Simulation summary

We ran r2SCAN on Cu2InSbO6 (space group R3) and found that its total magnetic moment per atom is 0.20 μ_B/atom.
We ran r2SCAN on K3MgZnBiO6 (space group C2) and found that its heat of formation is -1.70 eV atom⁻¹.
When AuIn2Pd2Sb (space group R-3m) is calculated with optPBE-vdW, the heat of formation is -0.30 eV atom⁻¹.
When CaAl2As2 (space group R-3m) is calculated with PET-OMAD-S (machine-learned potential) (remark: without LO-TO splitting), the maximum zone-center phonon frequency (no LO-TO splitting) is 409 cm-1.
When InGa2AlSb4 (space group Amm2) (-1% biaxial strain in the (100) plane) is calculated with PBEsol, the computed min. direct gap is 0.175 eV.
When Cs2KRbS2 (space group P-4m2) is calculated with HISS, the computed bandgap energy is 3.25 eV.
We ran r2SCAN on Al4BP5 (space group R3m) and found that its computed bandgap energy is 1.38 eV.
When TiNbVW (space group F-43m) (+0.75% biaxial strain in the (001) plane) is calculated with optB88-vdW, the mean atomic volume is 16.1 Å³/atom.
When Ga3AlN2As2 (space group R3m) is calculated with MS-B86bl (remark: doubtful: it includes the strain energy of another functional's geometry), the heat of formation is -0.09 eV atom⁻¹.
When TiFeO3 (space group Amm2) is calculated with PBEsol, the mean atomic volume is 11.4 Å³/atom. Experiment gives TiFeO3 (R-3) a volume of 10.53 Å³/atom (diffraction).
When thortveitite (Sc2Si2O7) (space group C2/m) (at 6 GPa) is calculated with rigid-ion Morse (force field), the mean atomic volume is 11.3 Å³/atom. In the lab, Sc2Si2O7 (C2/m) at ambient pressure shows a volume of 11.47 Å³/atom (diffraction).
We ran PBEsol on NbAu (space group Pmma) and found that its mean atomic volume is 16.9 Å³/atom.
When MgHgS2 (space group R-3m) is calculated with GLLB-SC, the computed bandgap energy is 2.89 eV.
We ran LDA on W2V2CN3 (space group Cmmm) and found that its D(E) averaged from about 0.2 eV below to about 0.2 eV above E_F is 0.690 states/eV per atom.
When InGaCdO4 (space group Imma) is calculated with r2SCAN, the frequency of the lowest Γ-point optical mode (negative values denote imaginary frequencies) is 99.18 cm-1, the average lattice thermal conductivity at 300 K is 11.69 W/(m K) and the lattice thermal conductivity (κ_xx + κ_yy + κ_zz)/3 at 300 K with one isotope per element is 11.80 W/(m K).
When SbAs3N4O4 (space group P1) is calculated with LDA, the average electron effective mass is 0.55 m₀.
We ran LDA on CaCrBr5Cl (space group P1) and found that its total magnetic moment per atom is 0.26 μ_B/atom.
When AgSiAs (space group R3m) (on the lattice of AgSiP) is calculated with PBEsol, the D(E) averaged from about 0.2 eV below to about 0.2 eV above E_F is 0.058 states/eV per atom.
We ran r2SCAN on CsRbOsO4 (space group I-4) and found that its average electron effective mass is 3.29 m₀.
When TaMn4Ru (space group F-43m) (+2% biaxial strain in the (111) plane, other dimensions held) is calculated with HSE06 (remark: doubtful: the cell isn't fully relaxed), the computed bandgap energy is 0.00 eV.
We ran MACE-MPA-0 (machine-learned potential) on RuCo4Al5 (space group P4/mmm) and found that its frequency of the lowest Γ-point optical mode (negative values denote imaginary frequencies) is 93.01 cm-1.
We ran r2SCAN on CaO (space group P63/mmc) and found that its computed bandgap energy is 3.57 eV. In the lab, CaO (NaCl type, Fm-3m) shows a band gap of 7.0 eV (approximate value).
When CsRbCd2P2 (space group P-3m1) is calculated with r2SCAN0, the computed min. direct gap is 1.874 eV.
When HfS (space group P63/mmc) is calculated with PBEsol, the ρλ perpendicular to the c-axis is 19.32 10⁻¹⁶ Ω m² and the product of resistivity and electron mean free path along the c direction is 21.96 10⁻¹⁶ Ω m².